crystal; symmetry; case; functional; remark; result; experiment
HfZrNbNiSi4; P1; 2 + 2 superlattice; PET-OMat-S (machine-learned potential); -; bulk modulus K 145 GPa; -
lithium copper silver fluoride (Li₂CuAgF₄); P6̄m2, no. 187; m/n superlattice, m = 1, n = 1; PET-MAD-S 1.6 (machine-learned potential); -; volume 10.2 Å³ per atom; -
In2Al2SbAs2P; Pmm2; 2 + 2 superlattice; DFT (PBE); -; volume 27.1 Å³ per atom; -
Ni; -; -; revPBE; -; "DOS within ~0.4 eV of EF 1.485 states/eV per atom; spin polarization near the Fermi level -68.75 %; maximum local spin moment 0.630 Bohr magnetons"; ordered moment 0.62 μB (for Ni, neutron scattering)
NbSSe; -; isolated sheet, parallel bilayer, Se-on-S stacking; DFT (r2SCAN); -; DOS within ~0.2 eV of EF 0.879 states/eV per atom; -
InScB₂N₄; P3m1, no. 156; m/n superlattice, m = 1, n = 1; DFT (PBEsol); -; directional harmonic mean hole mass ⟨1/mh*⟩⁻¹ 0.825 m₀; -
2H-Ag; -; -; DFT (LDA); -; volume 16.0 Å³ per atom; volume 17.81 Å³/atom (diffraction)
lanthanum yttrium oxide (LaYO₃); P3m1, no. 156; m/n superlattice, m = 1, n = 1; DFT (PBE); -; max. Γ phonon freq. (computed cell) 478.7 cm^-1; -
platinum oxide (PtO₂); -; isolated sheet; rSCAN; doubtful: it includes the strain energy of another functional's geometry; enthalpy of formation -0.53 eV/atom; -
Zn₂Cd₂TeSe₂S; R3m, no. 160; m/n superlattice, m = 1, n = 1; Stillinger-Weber (force field); -; volume 25.8 Å³ per atom; -
BiScSe₂Te; -; isolated sheet; hybrid DFT (HSE06); -; calculated band gap 2.02 eV; -
WSSe; -; sheet, two layers, turned 180°, S over Se; vdW-DF-cx; -; calculated band gap 1.25 eV; -